Calculated properties

Q: What does PET-OMAD-S (machine-learned potential) give for hexagonal W₃AlC₂ (P6₃/mmc, #194) (ε_[0001] = -0.8%, uniaxial)?
A: The volume is 12.2 Å³/atom.

Q: What does TPSS give for hexagonal MoAl₅ (P6₃22, #182) (ε_[0001] = +2%, uniaxial)?
A: The volume is 15.5 Å³/atom.
When unstrained MoAl5 (P6322) is measured, the volume is 15.43 Å³/atom (diffraction).

Q: What does rev-vdW-DF2 give for orthorhombic AuTlH₄ (Cmmm, #65)?
A: The volume is 13.3 Å³/atom.

Task: estimate the DFT (PBEsol) result for tetragonal Ge₂SiN₄ (I4̄2d, #122) (biaxially strained by -2% in the (001) plane).
Answer: volume 10.5 Å³/atom